B2 ScCu in Pm-3m | HSE06 | lattice constant a: 3.266 Å [experiment: a = 3.257 Å (experimental lattice constant quoted from earlier work)]
RbPb2Cl5 in P21/c | revTPSS | lattice constant a: 9.053 Å | lattice constant b: 8.018 Å | lattice constant c: 12.669 Å | cell angle β: 90.09 degrees
B2 ScAg in Pm-3m | r2SCAN0 | lattice constant a: 3.419 Å [experiment: a = 3.412 Å (CsCl type, 298 K)]
Na2CdGe2S6 in Cc | AM05 | lattice constant a: 7.443 Å | lattice constant b: 12.720 Å | lattice constant c: 11.661 Å | cell angle β: 99.39 degrees